Compound; Space group; System; Method; Remark; Result; observed
SiSe2; P-4m2; two-dimensional crystal, 3 monolayers; HSE06+D3; -; "theoretical direct band gap 2.201 eV; harmonic average of the effective mass of holes over crystal directions 0.502 m_0"; -
ordered CdSe0.2Te0.8; I-4m2; (100) face, film 9.1 angstroms in thickness; HSE03; -; theoretical direct band gap 1.906 eV; bulk CdSe0.2Te0.8 (alloy, F-43m): band gap = 1.43 eV (photoluminescence)
NaK2SbO4; I-4; (100) face, film 12.2 angstroms in thickness; HISS+SOC; -; theoretical direct band gap 5.174 eV; -
RbTlZn2Sb2; P-3m1; (11-20) surface, 4.5 Å film; HSE06; -; theoretical direct band gap 1.533 eV; -
HgCd4SSe4; Imm2; (100) face, film 4.3 angstroms in thickness; HISS; -; theoretical direct band gap 2.803 eV; -
silver zinc indium selenide AgZnInSe3; Cm; (010) face, film 6.2 angstroms in thickness; r2SCAN+D3(BJ)-ATM; -; theoretical direct band gap 1.534 eV; -
cesium vanadium chloride CsVCl6; C2/m; -; PBEsol; -; theoretical direct band gap 0.814 eV; -
radium silver tin selenide RaAg2SnSe4; I222; -; HSE06; -; theoretical direct band gap 1.566 eV; -
CsI2Br; Pnma; (001) face, film 14.5 angstroms in thickness; HISS+SOC; -; theoretical direct band gap 3.182 eV; -
AgBi2S3F; P21/m; (010) surface, 3.9 Å film; HSEsol+SOC; -; theoretical direct band gap 2.346 eV; -
MgCaSi2P4; I-4; (100) face, film 15.8 angstroms in thickness; HSE06; -; theoretical direct band gap 1.473 eV; -
indium gallium aluminum oxide InGaAl2O6; C2/c; (001) face, film 5.2 angstroms in thickness; r2SCAN; -; theoretical direct band gap 2.001 eV; -
Al2BP2As; I-4m2; -; PBEsol+D3; -; theoretical direct band gap 0.740 eV; -
BiCaS2Br; C2/m; (010) face, film 4.0 angstroms in thickness; r2SCAN; -; theoretical direct band gap 2.965 eV; -
cadmium tin telluride CdSn3Te4; P4/mmm; (110) face, film 9.3 angstroms in thickness; HSE06; doubtful; theoretical direct band gap 0.871 eV; CdSn3Te4 (rock salt, Fm-3m): optical gap = 0.8 eV (film, 298 K, direct, approximate, optical transmission)
cesium potassium zinc arsenide CsKZn2As2; P-3m1; (11-20) face, film 6.3 angstroms in thickness; HSE06; -; theoretical direct band gap 1.542 eV; -